gallium antimonide (GaSb)
functional: DFT (PBEsol)
Hill shear modulus: 30.30 GPa
E_VRH: 75.82 GPa
elastic stiffness constant C11: 79.62 GPa
elastic stiffness constant C12: 36.29 GPa
elastic stiffness constant C44: 37.95 GPa
Poisson's ratio (Hill): 0.251
observed: shear modulus = 35.4 GPa (zincblende, isotropic polycrystal average), Young's modulus = 88 GPa (zincblende, isotropic polycrystal average), C11 = 88.34 GPa (cubic), C12 = 40.4 GPa (ZnS type, single crystal, adiabatic), C44 = 43.2 GPa (ZnS type, single crystal, adiabatic), Poisson's ratio = 0.248 (isotropic average of measured elastic constants)

HfZrNb2O8 in P2/m, +1.6% uniaxial strain along [001], other dimensions held
functional: DFT (PBE)
strain energy: 2.540 meV atom⁻¹
stress along the uniaxial loading direction (positive for tension): 5.327 GPa

HfZr₂NbO₈ in P4̄m2, #115, -3% biaxial strain in the (110) plane, other dimensions held
functional: DFT (PBEsol)
strain energy: 32.89 meV atom⁻¹
average in-plane stress (tensile positive): -17.23 GPa

ordered Sn₁.₅Si₁.₅N₄ in R3, #146
functional: r2SCAN meta-GGA
average volume per atom: 12.2 Å³/atom

In₂PBr, two-dimensional structure, -1.2% biaxial strain in its plane
functional: DFT (PBEsol)
electron affinity χ: 5.23 eV

InScO₃ in P3m1, #156
functional: GLLB-SC
remark: doubtful
mh* (harmonic average over directions): 1.625 m_0

ScBa₂TaO₆ in Pmm2, #25
functional: LAK
CBM effective mass: 0.76 m_0

TiMoS₂Se₂ in P3m1, #156, +1.5% uniaxial strain along [11-20], other dimensions held
functional: PBE+D3(BJ)
strain energy: 1.972 meV atom⁻¹
stress along the uniaxial loading direction (positive for tension): 2.388 GPa

HfSiC₂ in R3m, #160
functional: DFT-LDA
calculated minimum direct band gap: 1.168 eV

ScMg in Pm3̄m, #221, on the lattice of CeMg
functional: DFT (PBE)
elastic stiffness constant C44: 33.65 GPa
Poisson's ratio (Hill): 0.182

Sn₃S₅Se in P3m1, #156, +0.75% biaxial strain in the (0001) plane
functional: GLLB-SC
calculated minimum direct band gap: 2.066 eV

ordered In₀.₇₅Sc₀.₂₅N in Pc, #7
functional: DFT-LDA
average volume per atom: 14.9 Å³/atom

Bi₈Te₉ in R3̄m, #166, +1.5% uniaxial strain along [11-20]
functional: PBE+D3(BJ)
cell length c: 101.5 Å
calculated density: 8.129 g cm⁻³
mean nearest-neighbour distance: 3.099 Å
shortest Bi–neighbor distance in the first coordination shell: 3.053 Å
distance from bismuth to the furthest atom in its first coordination sphere: 3.257 Å
average strain perpendicular to the loading direction: -0.509 %
observed: unstrained Bi8Te9 (R-3m): a = 4.41, c = 103 Å

Al₆N₅P in P6̄m2, #187
functional: PBE+D3(BJ)
calculated density: 2.210 g cm⁻³
mean nearest-neighbour distance: 1.904 Å
unit cell dimension a: 3.298 Å
cell length c: 20.97 Å
average Al-site bond length (3 nearest neighbors): 1.904 Å

BaAlGa in P-6m2
functional: vdW-DF2
remark: without LO-TO splitting
highest phonon wavenumber at q = 0 (without LO–TO splitting): 238 cm⁻¹

In₂AlAs₃ in P3m1, #156
functional: DFT (PBEsol)
calculated density: 5.053 g cm⁻³
mean nearest-neighbour distance: 2.542 Å
unit cell dimension a: 4.208 Å
cell length c: 10.31 Å
mean distance between the As site and its first-shell neighbors: 2.570 Å

ordered GeS₀.₁₂₅Se₀.₈₇₅ in Cm, #8, +2.4% biaxial strain in the (001) plane
functional: DFT-LDA
remark: doubtful
mh* (harmonic average over directions): 0.456 m_0

TiMoSi₂ in Pmm2, #25, +1.5% biaxial strain in the (001) plane, other dimensions held
functional: DFT-LDA
electronic DOS in a window of about ±0.2 eV centered on the Fermi energy: 0.471 states/eV per atom
average vF: 5.163 10⁵ m/s
strain energy: 8.650 meV atom⁻¹
average in-plane stress (tensile positive): 6.668 GPa

GaSn11 in Cm, -1.6% biaxial strain in the (001) plane
functional: MACE-MPA-0 (machine-learned potential)
average volume per atom: 27.2 Å³/atom

MnNi₂Sb in P4/mmm, #123, P4/mmm order with 33% unlike pairs
functional: DFT-LDA
net spin moment: 0.93 μB/atom
observed: MnNi2Sb (L21, Fm-3m): saturation moment per atom = 0.88 μB (spontaneous magnetisation at 4.2 or 5 K)

η2-AlCu, -1.2% biaxial strain in the (100) plane
functional: EAM (force field)
average volume per atom: 13.3 Å³/atom
observed: unstrained AlCu (C2/m): volume = 14.03 Å³/atom (diffraction)

TiTa2Co9 in P4/mmm
functional: EAM (force field)
remark: without LO-TO splitting
highest phonon wavenumber at q = 0 (without LO–TO splitting): 324 cm⁻¹

lanthana (La₂O₃) in P6/mmm, #191
functional: MACE-MPA-0 (machine-learned potential)
average volume per atom: 22.9 Å³/atom
observed: La2O3 (Ia-3): volume = 18.62 Å³/atom (diffraction)

HfSn5N8 in I-4
functional: DFT (PBEsol)
CBM effective mass: 0.10 m_0